orthorhombic WTi2O6 (Pbcn) was studied in r2SCAN+U, where its density equals 6.48 g/cm³ and its decomposition energy (negative if stable) equals 17 meV/atom.
Within r2SCAN with independent particles and HSE06's gap, monoclinic W8Cu10O29 (C2/m) (gap: HSE06, wavelength: 589, thickness: 500) is found to have a difference in optical absorption threshold between polarizations of 0.60 eV, an α at λ = 589 nm of 3.23 per μm, a theoretical maximum solar cell efficiency for a film 500 nm thick of 22.7 % and an IPA optical dielectric constant of 5.79.
Within r2SCAN, hexagonal Co3V11 (P6/mmm) is found to have a formation energy of -0.01 eV per atom.
Within r2SCAN, orthorhombic TaNi2Si (Cmcm) is found to have a density of 10.77 g/cm³, a decomposition energy (negative if stable) of 100 meV/atom, a crystal binding energy relative to isolated atoms of 6.01 eV per atom and a N(EF) of 0.61 per eV per atom.
CaIr5Si3 (Pnma) was studied in PET-MAD, harmonic, on a structure that the potential relaxed and DFT didn't, where its lowest Γ-point optical phonon frequency from a machine-learned potential (negative if imaginary) equals 48 1/cm, its ML-potential frequency of the top Gamma-point phonon excluding the LO shift equals 481 1/cm, its lowest phonon frequency at cell-doubling wavevectors from a machine-learning potential (negative if imaginary) equals 31 1/cm, its wavenumber of the largest imaginary mode from a machine-learned force field (written as negative, 0 if absent) equals 0 1/cm, its highest phonon frequency from a machine-learned interatomic potential equals 481 1/cm and its mean phonon frequency ⟨ω⟩ (MLIP) equals 215 1/cm.
monoclinic WN2O7 (P21) was studied in r2SCAN+rVV10, where its net spin moment equals 0.00 μB per atom.
Within r2SCAN, monoclinic TaAu2F3 (C2/c) is found to have a formation energy of -2.04 eV per atom.
tetragonal Tl2Au (P4/nmm) (spin-paired calculation) was studied in r2SCAN, where its volume per atom equals 25.8 A^3/atom. When Tl2Au (I4/mcm) is measured, the volume is 24.60 Å³/atom (diffraction).
2H-CuInO2 (P63/mmc) was studied in r2SCAN+U+rVV10, where its density equals 6.44 g/cm³ and its decomposition energy (negative if stable) equals 15 meV/atom.
Within r2SCAN, monoclinic CoSi (P21/c) is found to have a volume per atom of 10.5 A^3/atom.
The (312) facet of CuAl2-type Mn2B was studied in r2SCAN, where its work function equals 4.43 eV.
orthorhombic SiCl4 (Pbcn) was studied in HSE06, where its calculated band-gap energy equals 7.06 eV.
Within r2SCAN+U, triclinic Cr4O7 (P-1) is found to have a net spin moment of 0.91 μB per atom.
Within r2SCAN+U, CrV3O8 (C2) is found to have a net spin moment of 0.42 μB per atom.
orthorhombic PtY2Ge (Pmn21) was studied in r2SCAN, where its calculated band-gap energy equals 0.00 eV.
Within r2SCAN+U, rhombohedral TiAl2CoO6 (R3) is found to have a density of 4.54 g/cm³ and a decomposition energy (negative if stable) of 61 meV/atom.
Within r2SCAN, cubic Mn4TiZr (F-43m) (spin-paired calculation) is found to have a volume per atom of 13.2 A^3/atom.
AgCuSF6 (P1) was studied in r2SCAN+rVV10, where its largest atom-resolved magnetic moment equals 0.75 μB, its magnetic polarization J equals 0.00 T and its energy by which FM order is favored over the best competing order equals -33 meV per magnetic atom.
trigonal AlCO4 (P-3) was studied in r2SCAN+rVV10, where its density equals 1.93 g/cm³, its decomposition energy (negative if stable) equals 88 meV/atom and its crystal binding energy relative to isolated atoms equals 5.82 eV per atom.
HfZrSnO5 (P21/c) was studied in r2SCAN+rVV10, where its volume per atom equals 13.6 A^3/atom.
rhombohedral Ca3Fe2Se6O18 (R-3c) was studied in r2SCAN+U, where its shear elastic modulus equals 31 GPa and its Young's modulus (Y) equals 78 GPa.
Within RPBE, mattagamite (CoTe2) (compare: elements) is found to have a DFT-RPBE band gap energy Eg of 0.00 eV. Experiment gives it a band gap of 0 eV (a metal, no gap).
monoclinic RuBiO3F2 (C2/c) was studied in r2SCAN, where its volume per atom equals 14.0 A^3/atom.
The (012) surface of TeS2 (P2/c) was studied in r2SCAN+D4, where its specific surface energy equals 0.19 J/m².
Within r2SCAN, TaW2N5 (I4mm) is found to have a density of 11.24 g/cm³, a decomposition energy (negative if stable) of 237 meV/atom, a crystal binding energy relative to isolated atoms of 6.52 eV per atom and a N(EF) of 0.23 per eV per atom.
Within r2SCAN+rVV10, triclinic CoSi2Bi (P-1) is found to have a calculated band-gap energy of 0.00 eV.
Within r2SCAN, BeWO4 (I41/amd) is found to have a net spin moment of 0.00 μB per atom.
The (210) surface of Re3Al (Pm-3n) was studied in PBEsol, where its specific surface energy equals 2.61 J/m².
trigonal ZrGa2O3 (P-31m) was studied in r2SCAN, where its volume per atom equals 15.5 A^3/atom.
monoclinic CoAg4S3 (Pc) was studied in r2SCAN+rVV10, where its density equals 6.84 g/cm³, its decomposition energy (negative if stable) equals 52 meV/atom, its crystal binding energy relative to isolated atoms equals 3.55 eV per atom and its N(EF) equals 0.09 per eV per atom.
Within r2SCAN, orthorhombic Mg7B (Cmcm) is found to have a density of 1.86 g/cm³, a decomposition energy (negative if stable) of 70 meV/atom, a crystal binding energy relative to isolated atoms of 2.23 eV per atom and a N(EF) of 0.37 per eV per atom.
triclinic WAlCaSr2N5 (P1) was studied in r2SCAN, where its volume per atom equals 16.2 A^3/atom.